We ran r2SCAN meta-GGA on BeAl2SiN4 in Pna21 and found that its atomic volume is 9.3 A^3/atom. We ran r2SCAN meta-GGA on TiAlN$_{2}$ in P4/mmm and found that its atomic volume is 9.0 A^3/atom. We ran r2SCAN meta-GGA on Sn$_{2}$Ni$_{4}$La in I4/mcm and found that its atomic volume is 16.7 A^3/atom. We ran r2SCAN meta-GGA on CoNdAsO in P4/nmm and found that its atomic volume is 16.6 A^3/atom. When AgBa$_{4}$LiNa$_{2}$Te$_{4}$F$_{4}$ in P$\bar{4}$m2 is calculated with r²SCAN+rVV10, the atomic volume is 25.7 A^3/atom. We ran r²SCANh on strontium ferrate(VI) in P2$_{1}$/c and found that its atomic volume is 14.1 A^3/atom. We ran r2SCAN meta-GGA on ilmenite sodium niobate and found that its atomic volume is 12.8 A^3/atom. When it is measured, the volume is 12.83 Å³/atom (diffraction). We ran r2SCAN meta-GGA on InLa$_{3}$O$_{6}$ in R$\bar{3}$ and found that its atomic volume is 16.9 A^3/atom. When ZnBiAsO$_{6}$ in P$\bar{3}$1c is calculated with r2SCAN meta-GGA, the atomic volume is 10.9 A^3/atom. When Cu$_{3}$La$_{3}$Sb$_{4}$ in I$\bar{4}$3d is calculated with r²SCAN+rVV10, the atomic volume is 23.8 A^3/atom. When niobium nitride in I4$_{1}$md is calculated with r2SCAN meta-GGA, the atomic volume is 10.9 A^3/atom. As measured, NbN (Fm-3m) has a volume of 10.57 Å³/atom (diffraction). When Re3C2 in R-3m is calculated with r2SCAN meta-GGA, the atomic volume is 10.9 A^3/atom. We ran r²SCAN+rVV10 on Ca$_{5}$P$_{3}$ in P6$_{3}$/mcm and found that its atomic volume is 24.4 A^3/atom. We ran r2SCAN meta-GGA on Tm6Ta5C11 in P2/m and found that its atomic volume is 13.0 A^3/atom. When sodium magnesium hydride in P6$_{3}$/mmc is calculated with r²SCAN+rVV10, the atomic volume is 12.4 A^3/atom. As measured, NaMgH3 (Pnma) has a volume of 11.39 Å³/atom (diffraction). When Ti$_{2}$HSe in P4/nmm is calculated with r²SCAN+rVV10, the atomic volume is 14.0 A^3/atom. We ran r²SCAN+rVV10 on Mo$_{2}$Ta$_{5}$Pd$_{2}$N$_{6}$ in R3m and found that its atomic volume is 11.6 A^3/atom. We ran r²SCAN+U on Ti$_{3}$Fe$_{2}$O$_{8}$ in P4$_{3}$2$_{1}$2 and found that its atomic volume is 11.7 A^3/atom. We ran r²SCAN+rVV10 on NbTaS$_{4}$ in Pm and found that its atomic volume is 19.7 A^3/atom. When IrBaSi in Cmce is calculated with DFT (PBEsol), the atomic volume is 25.6 A^3/atom. We ran r²SCAN+rVV10 on VSbO$_{5}$ in P2/c and found that its atomic volume is 10.8 A^3/atom. When Ga$_{2}$Ni$_{7}$O$_{10}$ in P$\bar{1}$ is calculated with HSE06 hybrid DFT, the atomic volume is 9.5 A^3/atom. When PtIr$_{2}$Cs$_{2}$Ge$_{3}$ in Cmcm is calculated with r2SCAN meta-GGA, the atomic volume is 26.4 A^3/atom. We ran r2SCAN meta-GGA on HgZr3N2 in P-6m2 and found that its atomic volume is 15.5 A^3/atom. We ran r²SCAN+rVV10 on HfSc$_{2}$MgTe$_{6}$ in Fdd2 and found that its atomic volume is 29.8 A^3/atom. We ran r2SCAN meta-GGA on Al$_{7}$ZnCo$_{8}$ in Pm$\bar{3}$m and found that its atomic volume is 11.4 A^3/atom. When zinc silicon phosphide in Pna2$_{1}$ is calculated with HSE06 hybrid DFT, the atomic volume is 19.1 A^3/atom. We ran r²SCAN+rVV10 on Cs3BiO4 in Pnma and found that its atomic volume is 25.9 A^3/atom. When Li12Mg3Hf2Zr7N18 in Cm is calculated with r2SCAN meta-GGA, the atomic volume is 10.9 A^3/atom. When FeUAs in Pnma is calculated with r2SCAN meta-GGA, the atomic volume is 18.4 A^3/atom. We ran r²SCAN+rVV10 on CdAg$_{2}$GeTe$_{2}$Se$_{2}$ in C2 and found that its atomic volume is 28.6 A^3/atom. We ran r2SCAN meta-GGA on AlPt$_{8}$Pd$_{4}$Ni in P4/mbm and found that its atomic volume is 14.8 A^3/atom.